Simulation summary

Compound  Symmetry  System  Functional  Remark  Result  experiment
K<sub>2</sub>NaLiTe<sub>2</sub>  P-4m2, #115  neutral vacant Te site (Va<sub>Te</sub>), 24-atom cell  r²SCANh  -  theoretical largest spacing between adjacent energy levels near the Fermi level 1.557 eV; theoretical E<sub>LUMO</sub> − E<sub>HOMO</sub> 1.247 eV  -
rhombohedral BN  -  O dopant on a N site (O<sub>N</sub>), 1 in 32  r²SCAN+rVV10  doubtful: the moment doesn't fit the electron count, so bands are partly filled on this k-mesh  total spin magnetic moment of the cell 0.705 μ_B; maximum atom-resolved spin moment 0.027 μ_B  -
Pb<sub>7</sub>Se<sub>6</sub>Te  C2/m, #12  -  PET-OMAD-S (machine-learned potential)  -  enthalpy of formation -0.50 eV/atom  -
Si<sub>11</sub>C  Pmm2, #25  neutral Si self-interstitial (Si<sub>i</sub>), 48-atom cell  DFT-PBEsol  -  greatest distance moved by any host atom 1.083 Å  -
InGa<sub>3</sub>Te<sub>3</sub>S  P3m1, #156  neutral Te self-interstitial (Te<sub>i</sub>), 32-atom cell, from the pure elements  rVV10  -  defect formation energy 1.78 eV  -
HfZrNb2Sn2  I4mm  Ga substituting for Sn (next to 4 Hf, 4 Nb and 1 Zr), 1 in 10  DFT-PBEsol  -  D(E) averaged from about 0.4 eV below to about 0.4 eV above E<sub>F</sub> 0.610 states/eV per atom  -
IrCuB  Fdd2, #43  -  DFT-PBEsol  -  mean atomic volume 11.5 Å³ per atom  volume 11.74 Å³/atom (diffraction)
CdHg<sub>3</sub>Zn<sub>4</sub>S<sub>8</sub>  P3m1, #156  -  DFT-r2SCAN  -  a 3.972 Å; unit cell dimension c 26.42 Å  -
Pd<sub>12</sub>Zn<sub>3</sub>Bi  P4/mmm, #123  neutral vacant Pd site (Va<sub>Pd</sub>) (site 2 of 5), 32-atom cell  DFT-r2SCAN  -  D(E) averaged from about 0.4 eV below to about 0.4 eV above E<sub>F</sub> 0.737 states/eV per atom  -
ZrVS<sub>4</sub>  Pc, #7  -  BLYP  -  theoretical band gap E<sub>g</sub> 0.00 eV  -
TaSe<sub>2</sub>  Cm, #8  I dopant on a Se site (I<sub>Se</sub>) (site 1 of 2), 1 in 24  N12  -  D(E) averaged from about 0.4 eV below to about 0.4 eV above E<sub>F</sub> 0.563 states/eV per atom  -
LaPd7As2  I4/mmm  -  N12  -  D(E) averaged from about 0.2 eV below to about 0.2 eV above E<sub>F</sub> 0.452 states/eV per atom  -
Zr<sub>3</sub>VTe<sub>8</sub>  R-3m, #166  nanosheet, 2 layers  HISS  -  D(E) averaged from about 0.2 eV below to about 0.2 eV above E<sub>F</sub> 0.168 states/eV per atom; spin polarization near E<sub>F</sub> 13.52 %; maximum atom-resolved spin moment 2.093 μ_B  -
ZnCdSb<sub>2</sub>Te<sub>4</sub>Cl<sub>2</sub>  C2/m, #12  -  DFT-r2SCAN  -  m<sub>e</sub>* 0.20 m₀  -
Fe2Ir  C2/m  (100) surface, 4.2 Å film  DFT-r2SCAN  -  D(E) averaged from about 0.2 eV below to about 0.2 eV above E<sub>F</sub> 0.772 states/eV per atom; spin polarization near E<sub>F</sub> -51.17 %; maximum atom-resolved spin moment 3.196 μ_B  -
Au<sub>6</sub>Cu<sub>3</sub>Ga<sub>2</sub>  P-1, #2  (100) surface, 4.6 Å film  DFT-PBEsol  doubtful  D(E) averaged from about 0.2 eV below to about 0.2 eV above E<sub>F</sub> 0.326 states/eV per atom  -
Ga2AlAsSe3  Cm  Ge substituting for Al, 1 in 6  DFT-HSE06  doubtful  energy of substitution 2.64 eV  -
SrI<sub>2</sub>  Pbca, #61  -  DFT-r2SCAN  -  mean atomic volume 42.7 Å³ per atom  volume 41.18 Å³/atom (diffraction)
Ge3AsP2  C2/m  -  DFT (LDA)  doubtful: it includes the strain energy of another functional's geometry  enthalpy of formation 0.01 eV/atom  -
HfTiO<sub>4</sub>  Pnc2, #30  neutral vacant Hf site (Va<sub>Hf</sub>), 24-atom cell  HISS  -  theoretical E<sub>LUMO</sub> − E<sub>HOMO</sub> 2.109 eV; total spin magnetic moment of the cell 4 μ_B; maximum atom-resolved spin moment 0.788 μ_B  -
Mn3CoAl4  P4/mmm  Cd substituting for Al (12-fold site), 1 in 16  DFT-PBEsol  -  energy of substitution 1.56 eV  -
CoAg<sub>3</sub>Ti<sub>2</sub>Al<sub>2</sub>  C222, #21  -  DFT (LDA)  doubtful: it includes the strain energy of another functional's geometry  mixing energy relative to CoAg<sub>3</sub>Al<sub>4</sub> and CoAg<sub>3</sub>Ti<sub>4</sub> in the C222 structure -68.25 meV atom⁻¹  -
In<sub>5</sub>Al<sub>2</sub>As<sub>7</sub>  P1, #1  Fe dopant on an Al site (Fe<sub>Al</sub>) (site 2 of 2), 1 in 4  DFT-r2SCAN  -  a 4.233 Å; lattice constant b 7.311 Å; unit cell dimension c 12.66 Å; average distance from the dopant site to its 4 nearest neighbors 2.449 Å; atomic volume change ΔΩ/Ω<sub>0</sub> -0.169 %  -
Y3ScIr4  P4/mmm  (110) surface, 11.6 Å film  DFT-PBEsol  -  E<sub>vac</sub> − E<sub>F</sub> 3.75 eV  -